Volume: theory against experiment

C3H12BiCl3N6S3 (Cc): calculated: r2SCAN+rVV10 13.33 Å³/atom | experiment: 14.00 Å³/atom (301 K, diffraction)
MoTe2O7 (P21/c): calculated: r²SCAN 15 Å³/atom; HSE 15.73 Å³/atom; r2SCAN+rVV10 14.35 Å³/atom | experiment: 14.51 Å³/atom (diffraction); 14.65 Å³/atom (diffraction)
C4H8CaO10P2 (P2/c): calculated: r2SCAN+rVV10 9.81 Å³/atom | experiment: 10.13 Å³/atom (85 K, diffraction)
LiIO3 (Pna21): calculated: r²SCAN 14.25 Å³/atom; GGA-PBE 15.29 Å³/atom | experiment: 14.56 Å³/atom (diffraction)
C7H9FN2O2 (P-1): calculated: r2SCAN+rVV10 8.75 Å³/atom | experiment: 9.72 Å³/atom (296 K, diffraction)
NpAu2Si2 (I4/mmm): calculated: LDA 17.51 Å³/atom; r²SCAN 18.81 Å³/atom; GGA-PBEsol 17.87 Å³/atom | experiment: 18.44 Å³/atom (diffraction)
C8H9NO4S (P-1): calculated: r2SCAN+rVV10 9.73 Å³/atom | experiment: 10.38 Å³/atom (296 K, diffraction)
C10H8IN3NiO (C2/m): calculated: r2SCAN+rVV10 11.77 Å³/atom | experiment: 12.31 Å³/atom (100 K, diffraction)